According to DFT (r2SCAN), a (112)-oriented tetragonal BaLa2ZnS5 surface in I4/mcm (terminated by a half layer of Zn2S2 over S) has a tensile surface stress averaged over directions of 0.5 N/m.
At the r2SCAN on a learned potential's paths level, vacancy-mediated Ag self-diffusion in 3C-silver (path: the easiest) shows a migration barrier of 0.61 eV.
According to r2SCAN+rVV10, dilute-limit Co incorporation in rock-salt tin(II) telluride (remark: it replaces Sn; with a chemical potential of -0.49 eV for the replaced atom) has a heat of solution from its element of 0.96 eV.
According to DFT (r2SCAN), a (001)-oriented monoclinic Ba2Cu(PO4)2 surface in C2/m (terminated by O over O and Ba) has a moment within spheres of topmost atoms (Cu) of 0.68 μB.
According to r2SCAN+rVV10 with HSE06 band edges, La replacing Ca (La(Ca)) in trigonal Ba2CaTe3 in P-3m1 (in the growth that favours it most) has a formation energy with Fermi level in mid gap of -0.77 eV.
According to r2SCAN with HSE06 band edges, a Li interstitial defect (Li(i)) in orthorhombic barium fluoride (in the growth that favours it most) (remark: further charges may be stable) has a formation energy with Fermi level in mid gap of -1.45 eV.
According to DFT (r2SCAN), a (110)-oriented tetragonal bismuth arsenate surface in I41/a (terminated by 2 O over BiAs) has a filled surface states above valence top of 0.36 eV and a tensile surface stress averaged over directions of -1.6 N/m.
At the r2SCAN with HSE06 band edges level, Ga on Sn's site in Ca2Al2Sn2O9 in Pbcn (in the growth that favours it most) shows a formation energy with Fermi level in mid gap of 0.84 eV.
At the r2SCAN with HSE06 band edges level, interstitial O in AlV3O9 in C2/c (in the growth that favours it most) shows a formation energy with Fermi level at valence band top (charge +2) of 0.50 eV, a formation energy with Fermi level at valence band top (charge +1) of 0.51 eV, a formation energy with Fermi level at valence band top (charge 0) of 2.32 eV and a formation energy with Fermi level at valence band top (charge -2) of 6.84 eV.
At the hybrid DFT (HSE06) level, the S vacancy (V(S)) in monoclinic K2Ag4S3 in C2/m (site 4i at 0.03 0 0.78) (remark: further charges may be stable) shows a transition level above valence band (+2/0) of 0.43 eV and a transition level below conduction band (+2/0) of 0.45 eV.
At the DFT (r2SCAN) level, a vacancy–Y defect pair (V(O)–Y(Ge)) in quartz-type germania (remark: the host may rearrange around Y_Ge–v_O(-1); Y_Ge can rearrange into a lower defect) shows a binding energy (positive if they attract) (Y_Ge(-1) + v_O(0) → Y_Ge–v_O(-1)) of 0.40 eV.
According to hybrid DFT (HSE06), a vacancy–Ca defect pair (V(Y)–Ca(Y)) in C-type yttria (remark: the host may rearrange around Ca_Y–v_Y(+1); the host may rearrange around v_Y(+2); a lower state of v_Y(+2) may be missing) has a binding energy (positive if they attract) (Ca_Y(-1) + v_Y(+2) → Ca_Y–v_Y(+1)) of 0.73 eV.
According to r2SCAN with HSE06 band edges, Sc replacing Mg (Sc(Mg)) in hexagonal La3MgAlS7 in P63 (in the growth that favours it most) has a formation energy with Fermi level in mid gap of -0.54 eV.
According to r2SCAN with HSE06 band edges, Hf on Sc's site in CuScHfSe4 in Imma (in the growth that favours it most) (remark: further charges may be stable) has a formation energy with Fermi level at valence band top (charge +1) of -0.33 eV and a formation energy with Fermi level at valence band top (charge 0) of 0.25 eV.
At the hybrid DFT (HSE06) level, a (11-1)-oriented monoclinic K3BP2 surface in C2/c (terminated by K over P, from the bulk band edges) shows an ionization potential of 3.34 eV.
According to hybrid DFT (HSE06), Cl replacing S (Cl(S)) in tetragonal Ba3TiS5 in I4/mcm (site 4c at 0 0 0) has a transition level above valence band (+1/0) of 2.11 eV and a transition level below conduction band (+1/0) of 0.10 eV.
According to r2SCAN+rVV10 with HSE06 band edges, Te on Cd's site in MgCd4Te5 in R3m (site 3a at 0 0 0.4) (remark: further charges may be stable) has an emission width at 300 K (hole capture at charge -2) of 0.34 eV.
According to r2SCAN with HSE06 band edges, the O vacancy (V(O)) in monoclinic YSc3O6 in P21/m (site 2e at 0.47 0.25 0.1, in the growth that favours it most) (remark: further charges may be stable) has a formation energy with Fermi level in mid gap of -2.75 eV.
According to r2SCAN with HSE06 band edges, Sn vacancy in Ta2RuPtSn2 in I-42d (in the growth that favours it most) (remark: further charges may be stable) has a formation energy with Fermi level at valence band top (charge +1) of 3.88 eV, a formation energy with Fermi level at valence band top (charge 0) of 4.50 eV, a formation energy with Fermi level at valence band top (charge -1) of 5.35 eV, a formation energy with Fermi level at valence band top (charge -2) of 6.32 eV and a formation energy with Fermi level at valence band top (charge -3) of 7.55 eV.
At the r2SCAN with HSE06 band edges level, the Ag vacancy (V(Ag)) in tetragonal Ag2BeSiS4 in I-4 (site 2c at 0 0.5 0.25, in the growth that favours it most) shows a formation energy with Fermi level at valence band top (charge +1) of 1.40 eV, a formation energy with Fermi level at valence band top (charge 0) of 1.22 eV and a formation energy with Fermi level at valence band top (charge -1) of 1.41 eV.
At the r2SCAN+rVV10 with HSE06 band edges level, Sb on In's site in InAlSb2 in P-4m2 (remark: further charges may be stable) shows a zero phonon line (hole capture at charge 0) of 0.65 eV, a relaxation energy (hole capture at charge 0) of 0.08 eV, an emission peak if radiative (hole capture at charge 0) of 0.57 eV and an emission width at 300 K (hole capture at charge 0) of 0.15 eV.
At the DFT (r2SCAN) level, a (101)-oriented stannite Cu2HgGeS4 surface in I-42m (terminated by a half layer of Hg over S, from the bulk band edges) shows an electron affinity of 4.65 eV.
Experimentally, SrHfO3 (Pm-3m) has a band gap of 6.1 eV (cubic perovskite). Experimentally, SrHfO3 (Pnma) has a band gap of 6.1 eV (film, spectroscopic ellipsometry). According to DFT (r2SCAN), cubic strontium hafnate has a calculated least direct gap of 4.59 eV and a calculated band gap with spin-orbit coupling of 4.28 eV.
At the DFT (r2SCAN) level, the (001) surface of Cr3C2 in Cmcm (ending in half a plane of CrC over Cr) shows a work function of 4.36 eV.
At the r2SCAN with HSE06 band edges level, F on S's site in CuSCN in P63mc (in equilibrium with the phases into which the crystal would decompose) (remark: further charges may be stable) shows a formation energy with Fermi level at valence band top (charge 0) of 0.65 eV and a formation energy with Fermi level at valence band top (charge -1) of 1.87 eV.
At the r2SCAN+rVV10 level, O and Pb on each other's sites in beta-PbO in Pbcm (charge: 0) (remark: ends as another defect, in which an exchanged atom lies far from the site that it was given) shows an energy to exchange two nearby atoms of 8.08 eV.
At the r2SCAN with HSE06 band edges level, F replacing O (F(O)) in cubic Ba2CaTeO6 in Fm-3m shows a transition level above valence band (+1/-1) of 3.72 eV and a transition level below conduction band (+1/-1) of 1.50 eV.
At the r2SCAN with HSE06 band edges level, orthorhombic Ti3Sn7O20 in Cmmm (remark: only lower bounds) shows a p type limit above valence band of 0.95 eV and a n type limit below conduction band of -0.34 eV.
At the hybrid DFT (HSE06) level, the C vacancy (V(C)) in 10H-silicon carbide in P3m1 (site 1a at 0 0 0.48) shows a transition level below conduction band (-1/-2) of 0.05 eV.
According to hybrid DFT (HSE06), a (01-12)-oriented rhombohedral FeGaF6 surface in R-3 (terminated by a half layer of F over 2 F, FeGa, 2 F and 2 F, from the bulk band edges) has an electron affinity of 6.61 eV.
According to r2SCAN with HSE06 band edges, F on Se's site in TlPt2Se3 in P-3m1 has a unpaired electrons (charge +1) of 0.00, a unpaired electrons (charge 0) of 1 and a unpaired electrons (charge -1) of 0.00.
At the hybrid DFT (HSE06) level, a (111)-oriented monoclinic Ca5CuO6 surface in C2/m (terminated by Ca2O2 over CaCuO2, from the bulk band edges) shows an electron affinity of 1.47 eV.